Computed values

Formula	Space group	Functional	Volume [Å³/atom]	expt.
MgZnO2	C2/m	MACE-MPA-0 (machine-learned potential)	9.9	-
B2 WMo	-	DFT-r2SCAN	15.8	-
1T-hafnium diselenide	P-3m1	MACE-MPA-0+D3(BJ) (machine-learned potential)	23.9	-
ScAlTaVO8	I-4	PET-OMAD-S+D3(BJ) (machine-learned potential)	9.7	-
diamond cubic Si	Fd-3m	DFT-PBE	20.4	volume = 20.02 Å³/atom (diffraction)
Si2GeC	P-4m2	PET-OMAD-S (machine-learned potential)	15.0	-
Bi4Se5Te	C2/m	PBE+D3	30.0	-
Hg2ZnS3	Imm2	DFT-r2SCAN	23.6	-